a learned potential, quasi-harmonic to first order, on a structure that the potential relaxed and DFT didn't gives indium sulphide (space group Pbcn, #60) a MLIP-predicted c-axis CTE at room temperature of 5.9 ppm/K. When In2S3 (tetragonal beta, ordered-vacancy defect spinel, I41/amd) is measured, the linear thermal expansion coefficient is 6.7 10⁻⁶/K (along c, 309 to 704 K, temperature-dependent synchrotron powder XRD).
G₀W₀@r²SCAN gives claudetite II (diarsenic trioxide) (space group P2$_{1}$/c, #14) a calculated G0W0 band gap to which the spectrum is shifted of 6.22 eV and a calculated G0W0 band gap of 6.22 eV. Experiment gives it a band gap of 4.0 eV (monoclinic).
phonons alone in PBEsol, at 300 K predicts that PtCdIn (space group F-43m) has an electron mean free path at room temperature of 18.9 nm.
r²SCAN+rVV10 predicts that RbTl2Cr3O12 (space group P-3) has a net magnetization of 0.0 μB per atom.
r²SCAN+rVV10 predicts that BaGa$_{2}$Te$_{4}$ (space group Cccm, #66) has a cell volume per atom of 35 Å³/atom.
DFT-r2SCAN predicts that Fe$_{6}$GeSi (space group P$\bar{6}$m2, #187) has a crystallographic density D$_{x}$ of 7.61 g/cc, an energy above the lowest-energy combination of other phases of 46 meV atom⁻¹, a cohesive energy E$_{c}$ of 4.66 eV/atom and an electronic density of states at the Fermi level N(E$_{F}$) of 0.57 per eV per atom.
r²SCAN+rVV10 gives Zn$_{2}$SbBF$_{4}$ (space group P2$_{1}$2$_{1}$2$_{1}$, #19) a cell volume per atom of 18 Å³/atom.
r²SCAN+rVV10 gives LiAgTe (space group F-43m) an energy above the lowest-energy combination of other phases of 22 meV atom⁻¹.